With r²SCANh, we obtain for AlGa4YAs6 (P3m1, No. 156) a theoretical electronic band gap of 1.4 eV.
Calculations on V2CSn MAX phase (P63/mmc, No. 194) with HISS yield a theoretical electronic band gap of 0.0 eV.
Calculations on TiHfCN (I41md, No. 109) (at the lattice parameters of HfZrCN) with BLYP yield a theoretical electronic band gap of 0.0 eV.
With DFT-HSE06, we obtain for CaFeRuGe2 (I-4m2) a theoretical electronic band gap of 0.0 eV.
Calculations on InZnAg (F-43m, No. 216) with DFT-HSE06 yield a theoretical electronic band gap of 0.0 eV.
With DFT-PBEsol, we obtain for TiMo2Cr (P4/mmm) a theoretical electronic band gap of 0.0 eV.
Calculations on BaPtZn (P63/mmc) (+1% uniaxial strain along [11-20]) with r²SCAN+D3(BJ) yield a theoretical electronic band gap of 0.0 eV.
Calculations on Mg3SOSe (Cc) with PBE0 yield a theoretical electronic band gap of 3.4 eV.
Calculations on BeSe2 (Pa-3) with ωB97X yield a theoretical electronic band gap of 6.4 eV.
Calculations on AuCa2P (R3m, No. 160) with GW (G₀W₀@r²SCAN) yield a theoretical electronic band gap of 1.0 eV.
Calculations on CdCN2 (I-42d, No. 122) (-0.75% equibiaxial strain in (100)) with DFT-PBEsol yield a theoretical electronic band gap of 2.6 eV.
With optB86b-vdW+U, we obtain for Zn5BeSe6 (P3m1, No. 156) a theoretical electronic band gap of 1.7 eV.
With BLYP, we obtain for LiNa3Cs2F6 (C2, No. 5) a theoretical electronic band gap of 6.2 eV.
With DFT-r2SCAN, we obtain for PdPt5Ag2 (Immm) a theoretical electronic band gap of 0.0 eV.
Calculations on Ge3Pb3C2 (Pmm2, No. 25) with DFT-HSE06 yield a theoretical electronic band gap of 0.0 eV.
Calculations on NiPd2RuGe2 (P-4m2, No. 115) (+0.5% [001] uniaxial strain) with DFT-r2SCAN yield a theoretical electronic band gap of 0.0 eV.
Calculations on CSi9 (Imm2, No. 44) with LAK yield a theoretical electronic band gap of 0.3 eV.
With r²SCAN+D3(BJ), we obtain for BeGeN2 (I-42d) a theoretical electronic band gap of 3.8 eV. Experimentally, BeGeN2 (Pmc21) has a band gap of 4.9 eV (powder, diffuse reflectance).
With DFT-PBEsol, we obtain for Cu2Ni3Ti (P4/mmm, No. 123) a theoretical electronic band gap of 0.0 eV.
Calculations on ordered GeS0.25Se0.25Te0.5 (R3m, No. 160) (-0.5% equibiaxial strain in (0001)) with HSE12s yield a theoretical electronic band gap of 0.4 eV.
Calculations on Na3AsSe4 (I-43m, No. 217) with mBJ yield a theoretical electronic band gap of 1.6 eV.
With DFT-r2SCAN, we obtain for ordered In0.25Ga0.25Al0.5P (P-42m, No. 111) a theoretical electronic band gap of 1.9 eV.
Calculations on ordered Ba3In0.5Ga0.5O5 (I-42m, No. 121) (-1.5% equibiaxial strain in (001)) with OFR2 yield a theoretical electronic band gap of 0.0 eV.
With WC, we obtain for AlTiAu2 (P4/mmm, No. 123) a theoretical electronic band gap of 0.0 eV.
Calculations on Mn3Be3Se4Te2 (P3m1, No. 156) with DFT-HSE06 (remark: not the ground state; doubtful) yield a theoretical electronic band gap of 0.7 eV.
Calculations on Ir7Fe (Fm-3m, No. 225) (under 20 GPa) with HISS (remark: not the ground state) yield a theoretical electronic band gap of 0.0 eV.
With DFT-r2SCAN, we obtain for Cd3Hg3Se5Te (P3m1) a theoretical electronic band gap of 0.0 eV.
Calculations on AgLi2AsS4 (I-42m, No. 121) with HSE03+SOC yield a theoretical electronic band gap of 2.3 eV.
With DFT-HSE06, we obtain for YLuZnIn (I-4m2) a theoretical electronic band gap of 0.0 eV.
Calculations on Sn2CdFeSbAs3 (Cm, No. 8) with DFT-HSE06 (remark: not the ground state) yield a theoretical electronic band gap of 0.0 eV.
Calculations on AlLuY2O6 (R-3, No. 148) (+1% equibiaxial strain in (10-10)) with r²SCAN0+SOC yield a theoretical electronic band gap of 7.0 eV.
Calculations on CS14 (R-3m, No. 166) (under 1.5 GPa) with r²SCAN+D4 yield a theoretical electronic band gap of 2.6 eV.